Computed values

[CAM-B3LYP] MgAg2SnSe4 (I-42m): volume = 27.9 Å³ per atom
[PBEsol] La₂Cu₂GeSn (P6̄m2, #187): formation energy = -0.62 eV per atom
[PBEsol] Hg₂Mg₂S₃Se (Pmm2, #25): electron effective mass = 0.12 electron masses
[PBEsol] YSc₂In₂N₅ (R3̄m, #166): electron effective mass = 0.57 electron masses
[r²SCAN] CaTe₃ (Aea2, #41): density = 5.142 g/cm³, mean distance to the nearest neighbour = 2.899 Å, lattice constant a = 7.612 Å, lattice constant b = 9.050 Å, lattice constant c = 7.930 Å, mean distance from the Te site to its first shell of neighbours = 2.754 Å
[HSE06] cadmium cyanamide (C2/m, #12): calculated band gap = 3.60 eV
[N12] NaCdIrH6 (F-43m) (remark: without LO-TO splitting): highest zone-center phonon = 2115 cm⁻¹
[PET-OMat-S (machine-learned potential)] IrNi (P4/mmm, #123): volume = 12.7 Å³ per atom
[WC] Mg₂LuNbO₆ (R3, #146) (remark: doubtful): hole mass (harmonic mean over directions) = 1.880 m_e
[PET-OMAD-S (machine-learned potential)] delafossite CuAlO2 (R-3m): volume = 9.9 Å³ per atom; vs measured: volume = 10.04 Å³/atom (diffraction)
[HISS] LuIr2B2N (I4/mmm): density of states within about 0.4 eV of the Fermi level = 0.103 states/eV per atom, highest zone-centre vibration of the computed cell = 1231 cm⁻¹
[HSE06+D3(BJ)] TiSTe (R-3m): density of states within about 0.2 eV of the Fermi level = 0.243 states/eV per atom, shear modulus (Hill average) = 28.71 GPa, Young's modulus (Hill average) = 70.56 GPa, elastic constant C11 = 109.6 GPa, elastic constant C12 = 28.16 GPa, elastic constant C13 = 15.88 GPa
[PBEsol] Na₂TeBr₄I₂ (C2/m, #12): electron effective mass = 0.66 electron masses
[r2SCAN+rVV10] Ga₂AlAs₃ (Pmm2, #25) (remark: doubtful: it includes the strain energy of another functional's geometry): formation energy = -0.49 eV per atom
[PBEsol] AgCuMgSnTe₄ (I4̄, #82) (remark: doubtful: the gap is so narrow that the bands may be crossed or inverted): calculated band gap = 0.03 eV
[vdW-DF2] PdRh₂ (P3̄m1, #164): density of states within about 0.2 eV of the Fermi level = 2.082 states/eV per atom, mean Fermi velocity = 2.893 10⁵ m/s
[PBEsol] Sr₃Al₂As₃P (C2, #5): bulk modulus = 50 GPa
[SG4] YMg₂SbO₆ (R3, #146): electron effective mass = 0.42 electron masses
[PBEsol] α-AgGaO2 (R-3m): highest zone-centre vibration of the computed cell = 652.8 cm⁻¹
[AM05] Sr₃InO (Pm3̄m, #221): calculated band gap = 0.00 eV
[r²SCAN] MgSiPSb (Cc, #9) (remark: doubtful): static dielectric constant = 11.9
[r²SCAN] HfTiAsP (P6̄m2, #187): density of states within about 0.2 eV of the Fermi level = 0.305 states/eV per atom
[PBEsol] Mn₂FeMoO₆ (R3, #146) (remark: doubtful): lowest optical phonon at the zone centre (negative if imaginary) = 113.5 cm⁻¹
[PBEsol] Zr3HfCN3 (I4mm): density of states within about 0.2 eV of the Fermi level = 0.279 states/eV per atom, shear modulus (Hill average) = 173.4 GPa, Young's modulus (Hill average) = 426.9 GPa, elastic constant C11 = 573.0 GPa, elastic constant C12 = 117.0 GPa, elastic constant C13 = 108.8 GPa